Calculated properties

Crystal & Space group & System & Theory & EA [eV] & lab value \\
\hline
(100) beta-Ga$_{2}$O$_{3}$ surface & C2/m, monoclinic & 6.0 Å thick film & PBEsol & 4.82 & electron affinity 4 eV (single crystal, (100) face, photoemission spectroscopy) \\
(0001) trigonal O$_{2}$Sn surface & P3$_{1}$21, trigonal & 12.8 Å thick film & r2SCAN & 5.48 & O2Sn (P42/mnm): electron affinity 4.5 eV \\
HfS$_{6}$Se$_{2}$Sn$_{3}$ & - & two-dimensional (2D) nanosheet & rev-vdW-DF2 & 6.12 & - \\
HfS2 & - & neutral S vacancy in a sheet, 36-atom cell & HSE06 & 4.76 & - \\